Calculated properties

monoclinic WP2 [C2/m] was studied in EV93, where its density of electronic states g(E) within roughly 0.2 eV on either side of the Fermi level equals 0.294 states/eV per atom.
tetragonal HfTiAu2 [P4mm] was studied in MACE-MPA-0 (machine-learned potential), where its G_VRH equals 69.59 GPa, its E_Hill equals 183.4 GPa, its single-crystal elastic constant C11 equals 225.6 GPa, its single-crystal elastic constant C12 equals 148.6 GPa, its single-crystal elastic constant C13 equals 135.3 GPa and its single-crystal elastic constant C33 equals 221.4 GPa.
Within DFT (PBEsol), tetragonal HfGeO4 [I-4m2] (remark: without LO-TO splitting) is found to have a highest phonon wavenumber at q = 0 (without LO–TO splitting) of 734 cm⁻¹.
Within G0W0+BSE, theta-Al2O3 is found to have an E_b (lowest direct exciton) of 0.718 eV, a spectral position of the lowest-energy bright exciton of 7.229 eV and a n(589 nm) with excitonic effects of 1.699. Experiment gives Al2O3 (R-3c) an exciton binding of 0.13 eV (from a model of the critical points, by vacuum ultraviolet spectroscopy). Experiment gives Al2O3 (sapphire, R-3c) a refractive index of 1.769 (at 589.3 nm, 293 K).